Calculations on the (10$\bar{1}$0) surface of La$_3$Rh$_2$CuIn$_3$ [No. 189] (slab thickness = 13.0 Å) with HSEsol (remark: doubtful) yield a vacuum work function of 2.7 eV.
Calculations on a neutral Sn monovacancy (VSn) (site 1 of 3) in Sn$_3$Ge$_2$ [No. 119] (30 atoms per supercell) with r²SCAN+D3(BJ) yield a mean density of states in a window of roughly ±0.4 eV centred on E$_F$ of 0.211 states/eV per atom.
With LAK, we obtain for HfSnS$_4$ [No. 74] an enthalpy of formation of -1.1 eV/atom.
With DFT-r2SCAN, we obtain for a (010) slab of Co$_2$Pt$_2$NiAl (thickness: approx. 7 Å, indexing: ordered cell, substitution: Cu for outermost Al) a magnetization M of 0.9 Bohr magnetons per atom.
With DFT-HSE06, we obtain for CdAl$_4$As$_4$Se [No. 160] an average volume per atom of 24 Å³ per atom.
With DFT-PBEsol, we obtain for a neutral Au monovacancy (VAu) (next to 1 Au and 2 Ge) in Ba$_2$Au$_3$Ge [No. 25] (24-atom host supercell, chemical potentials taken from the elemental phases) an energy of formation of 1.2 eV.
With DFT-PBEsol, we obtain for the neutral Cu interstitial (Cu$_{i}$) in CdHg$_4$ZnS$_6$ [No. 8] (36-atom host supercell, chemical potentials taken from the elemental phases) (remark: doubtful) an energy of formation of 1.3 eV.
Calculations on Ir on the Co site (IrCo) (site 3 of 3) in CoPd [No. 156] (Ir doping level: 16.7%) with DFT-HSE06 (remark: doubtful: the run may have ended in a false, metastable or unconverged electronic or spin state) yield a mean density of states in a window of roughly ±0.4 eV centred on E$_F$ of 0.484 states/eV per atom, a near-E$_F$ spin polarization of -49.06 %, a net spin magnetic moment per cell of 13.22 Bohr magnetons and a highest spin moment of any atom of 2.353 Bohr magnetons.
With DFT-r2SCAN, we obtain for Zr on the Nb site (ZrNb) (site 1 of 2) in NbIr [No. 51] (1 of 12 replaced) a mean density of states in a window of roughly ±0.4 eV centred on E$_F$ of 0.832 states/eV per atom.
Calculations on a neutral C monovacancy (VC) (site 4 of 4) in Nb$_3$Mo$_3$Al$_2$C$_4$ [No. 156] (48-atom host supercell, chemical potentials taken from the elemental phases) with DFT-PBEsol yield an energy of formation of 0.0 eV.
With HSEsol, we obtain for the (11$\bar{2}$0) surface of Pb$_2$SnSTe$_2$ [No. 164] (slab thickness = 8.8 Å) a theoretical band gap of 1.2 eV.
Calculations on Sr$_2$RuRhSi$_2$ [No. 115] with DFT-PBEsol yield a bulk modulus B of 36 GPa.
With DFT-HSE06, we obtain for CsAgRuCl6 [P312] (remark: doubtful: the cells may be in different spin or electronic states, so their differences needn't come from the stated change) a theoretical band gap of 0.3 eV.
When AgInSe2 (I-42d) is measured, the band gap is 1.23 eV (chalcopyrite, 200 K, optical absorption). With LC-ωPBE, we obtain for tetragonal AgInSe$_2$ a theoretical widest DOS gap near the Fermi level E$_F$ of 5.601 eV and a theoretical ε(lowest unoccupied) − ε(highest occupied) of 5.601 eV.
Calculations on the (110) surface of Heusler ScPd$_2$Pb (slab thickness = 9.3 Å) with DFT-r2SCAN yield an average nearest-neighbor distance of 2.758 Å, a film thickness (nucleus to nucleus) of 7.902 Å and a minimum atomic pair distance r$_{min}$ of 2.717 Å.
Calculations on Ba2NiZn [R3m] with DFT-PBEsol yield a frequency of the lowest Γ-point optical mode (negative values denote imaginary frequencies) of 41.01 cm⁻¹.
With optB86b-vdW, we obtain for a neutral Hf monovacancy (VHf) in CaHfO$_3$ [No. 74] (30 atoms per supercell) a net spin magnetic moment per cell of 3.999 Bohr magnetons and a highest spin moment of any atom of 0.459 Bohr magnetons.
With DFT-PBEsol, we obtain for the (010) surface of TiCoNi$_2$Al$_2$ [No. 65] (slab thickness = 18.6 Å) a vacuum work function of 4.9 eV.
Calculations on a neutral Al-on-Nb antisite (AlNb) (15-fold site) in Nb$_3$AlC [No. 63] (30-atom host supercell, chemical potentials taken from the elemental phases) with AM05 (remark: doubtful: it includes the strain energy of another functional's geometry) yield an energy of formation of 1.4 eV.
Calculations on Ir on the Si site (IrSi) in Ta$_2$Si [No. 140] (1 of 8 replaced) with DFT-r2SCAN yield a mean density of states in a window of roughly ±0.4 eV centred on E$_F$ of 0.545 states/eV per atom.
With DFT-PBEsol, we obtain for the (100) surface of Mg2LaSnGe [I4mm] (6.6 Å film) a specific surface energy of 1.1 J m-2.
With DFT-HSE06, we obtain for a neutral Pt-on-Ru antisite (PtRu) in Ti$_2$RuPt$_5$ [No. 55] (32-atom host supercell, chemical potentials taken from the elemental phases) (remark: doubtful: it includes the strain energy of another functional's geometry) an energy of formation of -0.6 eV.
With evGW0@r²SCAN, we obtain for Ga8S8TeSe3 [Pmm2] a theoretical band gap of 3.9 eV.
Calculations on a neutral Cd-on-Zn antisite in MgCdZnO3 [C2/m] (36-atom cell) with DFT-HSE06 yield a theoretical widest DOS gap near the Fermi level E$_F$ of 2.119 eV and a theoretical ε(lowest unoccupied) − ε(highest occupied) of 2.119 eV.
Calculations on the (110) surface of AuZn$_4$Ga [No. 123] (slab thickness = 9.7 Å) with DFT-HSE06 (remark: doubtful) yield a mean density of states in a window of roughly ±0.2 eV centred on E$_F$ of 0.232 states/eV per atom.
Calculations on Zn$_3$HgS$_2$Se$_2$ [No. 5] with DFT-r2SCAN yield a directional harmonic mean hole mass ⟨1/m$_h$*⟩⁻¹ of 0.291 m_e.
Calculations on W$_6$Mo [No. 69] with PET-MAD-S 1.6 (machine-learned potential) yield an average volume per atom of 16 Å³ per atom.
With r²SCAN+rVV10, we obtain for a neutral O vacancy (site 2 of 2) in Ca2Mn2O2SSe [P1] (32-atom cell) a net spin magnetic moment per cell of 0.000 Bohr magnetons and a highest spin moment of any atom of 4.095 Bohr magnetons.
With BEEF-vdW, we obtain for Cd on the In site (CdIn) (site 3 of 3) in NiIn$_6$ [No. 123] (1 of 24 replaced) a mean density of states in a window of roughly ±0.4 eV centred on E$_F$ of 0.490 states/eV per atom.
With DFT-r2SCAN, we obtain for Cr on the Ni site (Cr$_{Ni}$) in Ni$_2$VPO$_7$ [No. 8] (1 of 6 replaced) (remark: doubtful) a theoretical widest DOS gap near the Fermi level E$_F$ of 1.035 eV.
In the lab, Cd0.5Zn0.5S0.5Se0.5 (wurtzite, P63mc) shows a band gap of 2.43 eV (film, 300 K, optical transmission). With B3LYP, we obtain for a neutral S monovacancy (VS) (site 3 of 4) in CdZnSSe [No. 160] (48 atoms per supercell) a theoretical widest DOS gap near the Fermi level E$_F$ of 1.909 eV and a theoretical ε(lowest unoccupied) − ε(highest occupied) of 1.909 eV.
With r²SCAN-L, we obtain for BeCd$_3$Te$_3$Se [No. 160] an average volume per atom of 30 Å³ per atom.